{"formula": "CoRu", "sg": "P3m1", "xc": "DFT-r2SCAN", "net moment [μB per atom]": 0.9}
{"formula": "MnLi2OF4", "sg": "Cmc21", "xc": "DFT-r2SCAN", "net moment [μB per atom]": 0.4}
{"formula": "ilmenite-type TiMnO3", "case": "+2% [0001] uniaxial strain", "xc": "PBE+U", "net moment [μB per atom]": 0.0}
{"formula": "Nb2V2Zn2O9", "sg": "P-3c1", "xc": "PBE+U", "net moment [μB per atom]": 0.0}
{"formula": "MnLiPO4", "sg": "Pnma", "case": "-1.5% [001] uniaxial strain", "xc": "DFT-PBEsol", "remark": "not the ground state", "net moment [μB per atom]": 0.7}
{"formula": "NiMn2Se4", "sg": "Fd-3m", "case": "+1.5% uniaxial strain along [001]", "xc": "DFT (LDA)", "remark": "doubtful", "net moment [μB per atom]": 0.8}
{"formula": "NbVO4", "sg": "Cmmm", "xc": "SCAN", "net moment [μB per atom]": 0.3}
{"formula": "V3Sr4O10", "sg": "I4/mmm", "case": "ε_biax = +1% in the (001) plane", "xc": "DFT (LDA)", "net moment [μB per atom]": 0.0}
{"formula": "Sn3Co7Pd2", "sg": "P3m1", "xc": "DFT-PBE", "net moment [μB per atom]": 0.8}
{"formula": "MnCl2", "sg": "P-3m1", "case": "keeping the TiCl2 lattice", "xc": "DFT-PBEsol", "net moment [μB per atom]": 1.7}
{"formula": "FeZnO2", "sg": "P4/mmm", "xc": "DFT (LDA)", "net moment [μB per atom]": 1.0}
{"formula": "Mn2PI", "sg": "P-6m2", "xc": "WC", "remark": "not the ground state", "net moment [μB per atom]": 1.9}
{"formula": "FeRb4SbCl12", "sg": "P4/mmm", "xc": "DFT-PBE", "net moment [μB per atom]": 0.3}
{"formula": "Mn6SiSnC2", "sg": "P4/mmm", "case": "keeping the Mn6GaSnC2 lattice", "xc": "rSCAN", "net moment [μB per atom]": 1.6}
{"formula": "Pt3Co3Mo2", "sg": "Pmmm", "xc": "DFT-PBEsol", "net moment [μB per atom]": 0.2}
{"formula": "PbAl2GaMn2", "sg": "P4mm", "case": "keeping the Mn2GaAl2Ge lattice", "xc": "DFT-PBE", "net moment [μB per atom]": 0.6}
{"formula": "PbRuSr2O6", "sg": "I4/m", "xc": "DFT-PBE", "net moment [μB per atom]": 0.2}
{"formula": "CoNiAl2", "sg": "P4/mmm", "xc": "DFT-r2SCAN", "net moment [μB per atom]": 0.2}
{"formula": "FeO2", "sg": "Fd-3m", "xc": "DFT-PBEsol", "net moment [μB per atom]": 0.7}
{"formula": "LiCrS2", "sg": "C2/m", "case": "-1.6% biaxial strain in the (001) plane", "xc": "DFT-PBEsol", "net moment [μB per atom]": 0.0}
{"formula": "L10 PtCo", "sg": "P4/mmm", "case": "spin-polarized, FM", "xc": "DFT-PBEsol", "net moment [μB per atom]": 1.1, "experiment": "PtCo (P4/mmm): net moment 1.2 μB/atom"}
{"formula": "V3AgO6", "sg": "P2", "xc": "PBE+U", "net moment [μB per atom]": 0.4}
{"formula": "TiRuSr2O6", "sg": "P4/mmm", "case": "(001) plane strained biaxially by +1.6%, remaining dimensions unchanged", "xc": "DFT (LDA)", "remark": "doubtful", "net moment [μB per atom]": 0.0}
{"formula": "Pd2Co5Ni", "sg": "P3m1", "case": "ε_biax = -3% in the (0001) plane", "xc": "DFT (LDA)", "net moment [μB per atom]": 1.1}
{"formula": "VBiN2F2", "sg": "Cmmm", "case": "under +6.75% shear between [001] and [100]", "xc": "DFT (LDA)", "net moment [μB per atom]": 0.2}
{"formula": "PtCoBaAs2", "sg": "I-4m2", "xc": "PW91", "remark": "not the ground state", "net moment [μB per atom]": 0.3}
{"formula": "VNb3O8", "sg": "Cmmm", "xc": "vdW-DF-C09", "net moment [μB per atom]": 0.3}
{"formula": "Cu3Au-type Ni3Mn", "xc": "DFT-r2SCAN", "net moment [μB per atom]": 1.4, "experiment": "saturation moment per atom 1.1 μB (Cu3Au type, 0 K, ordered state)"}
{"formula": "CaCoO2", "sg": "P4/mmm", "case": "+1% uniaxial strain along [100]", "xc": "DFT-PBEsol", "net moment [μB per atom]": 0.5}
{"formula": "Co2Ni2Cu4Al7", "sg": "P3m1", "case": "-2.4% biaxial strain in the (0001) plane", "xc": "DFT-PBE", "net moment [μB per atom]": 0.2}
{"formula": "CsCl-type GdAg", "xc": "DFT (LDA)", "net moment [μB per atom]": 3.6}
{"formula": "NiPdPtMn", "sg": "Pmmm", "case": "under +5.4% shear between [001] and [100]", "xc": "DFT (LDA)", "net moment [μB per atom]": 1.0}